Calculated properties

With DFT-PBE, we obtain for Sc2Ge2Te5 [P-3m1] an electron effective mass of 0.51 m_e.

Calculations on Sc6InN7 [C2/m] with DFT-HSE06 yield a theoretical smallest valence-to-conduction band gap at the same k-point of 2.006 eV.

Calculations on ordered Ge1.5Si1.5N4 [C2] ((010) biaxial strain, ε = +1%) with PBE0@PBE yield a theoretical energy gap of 5.09 eV.

Calculations on delafossite CuAlO2 [R-3m] with DFT-HSE06 yield a theoretical energy gap of 3.32 eV.

Calculations on cubic perovskite CaSnO3 with DFT-r2SCAN yield a crystallographic density Dx of 5.272 g cm⁻³, a mean NN distance of 2.178 Å, a unit cell dimension a of 4.023 Å and an avg. NN distance at the Sn site (6 neighbors) of 2.012 Å. In experiments on it, a = 3.8 Å (diffraction). In experiments on CaSnO3 (perovskite type, Pnma), the density is 5.572 g/cm³ (X-ray cell volume).

Calculations on zinc-blende SiGe [F-43m] with Tersoff (force field) yield a modulus of rigidity (Hill average) of 56.96 GPa, a Hill Young's modulus EH of 140.1 GPa, a structural energy difference relative to the P3m1 form of -1.67 meV/atom, a Hill-averaged Poisson ratio of 0.230, an empirically estimated Vickers hardness of 8.601 GPa and a polycrystalline longitudinal sound velocity of 6.424 km/s.

With DFT-HSE06, we obtain for InGa2As3 [P3m1] a theoretical smallest valence-to-conduction band gap at the same k-point of 0.717 eV.

With DFT-r2SCAN, we obtain for RbSnBr3 [Pm-3m] a lowest ω_opt(Γ) (< 0 if imaginary) of -31.05 cm^-1.

With PBE+U, we obtain for Li2CoCr3O8 [P-1] a largest local magnetic moment (spin contribution) of 2.930 Bohr magnetons.

With DFT (LDA), we obtain for Cs2AgBiF6 [Fm-3m] a crystallographic density Dx of 6.112 g cm⁻³, a mean NN distance of 2.436 Å, a unit cell dimension a of 9.114 Å and an avg. NN distance at the Ag site (6 neighbors) of 2.331 Å.

Calculations on TiTaWVC2 [Pm] (+2.25% [100] uniaxial strain) with DFT-r2SCAN yield a mean density of states in a window of roughly ±0.4 eV centred on EF of 0.415 states/eV per atom, an elastic strain energy of 7.398 meV/atom and a σ (uniaxial, tension positive) of 8.507 GPa.

Calculations on ordered W0.5Mo1.5N [P-4m2] (P-4m2-ordered, unlike-pair fraction 50%) with DFT-r2SCAN yield a crystallographic density Dx of 11.51 g cm⁻³, a mean NN distance of 2.096 Å, a unit cell dimension a of 4.276 Å and a unit cell dimension c of 7.885 Å.

Calculations on NaIn [Fd-3m] with DFT-PBE (remark: without LO-TO splitting) yield a highest optical phonon frequency at Γ of 162 cm^-1.

With PET-OMat-S (machine-learned potential), we obtain for Ti3Se2O4 [C2] (+3% biaxial (001) strain at constant perpendicular cell length) an elastic strain energy of 10.50 meV/atom and a mean biaxial stress (tension positive) of 2.232 GPa.

With PBE0@PBE, we obtain for ordered GaTe0.25Se0.75 [P3m1] (+2.4% [11-20] uniaxial strain) a theoretical smallest valence-to-conduction band gap at the same k-point of 1.607 eV.

With PW91, we obtain for 3C-SiC (+1% [110] uniaxial strain) a direction-averaged hole mass mh (harmonic mean) of 0.489 m_e, an elastic strain energy of 1.382 meV/atom and a σ (uniaxial, tension positive) of 4.392 GPa. When unstrained SiC (3C, F-43m) is measured, the hole mass is 0.45 m_e.

With DFT (LDA), we obtain for Al3Nb3N8 [P-6] (pressure: 15 GPa) an average volume per atom of 12.4 A^3/atom.

Calculations on ordered AlSb0.75P0.25 [P-43m] (+3% [111] uniaxial strain) with HSE06@PBE yield a theoretical smallest valence-to-conduction band gap at the same k-point of 1.422 eV.

With PBE+D3(BJ), we obtain for AlB5N6 [R32] (+1.6% [11-20] uniaxial strain) a direction-averaged hole mass mh (harmonic mean) of 1.032 m_e, an elastic strain energy of 4.865 meV/atom and a σ (uniaxial, tension positive) of 10.42 GPa.

Calculations on SrSnZr2O6 [P4/mmm] (at 4 GPa) with DFT-r2SCAN yield a theoretical smallest valence-to-conduction band gap at the same k-point of 3.360 eV.

Calculations on ThCu2Sn2 [P4/nmm] ((001) biaxial strain, ε = +1%) with DFT-PBEsol (remark: doubtful) yield a mean density of states in a window of roughly ±0.2 eV centred on EF of 0.342 states/eV per atom.

With DFT-PBEsol, we obtain for an ultrathin sheet of ordered GeS0.5Se0.5 (biaxially strained in plane by -2%) an ionisation energy of 4.06 eV.

With MACE-MPA-0+D3(BJ) (machine-learned potential), we obtain for Cu2GaAlTe4 [I-4] (uniaxially strained by +2.4% along [100], zero transverse strain) an elastic strain energy of 3.535 meV/atom and a σ (uniaxial, tension positive) of 1.715 GPa.

Calculations on SrC2N2Se2 [C2/c] with DFT-PBEsol yield an average volume per atom of 20.1 A^3/atom.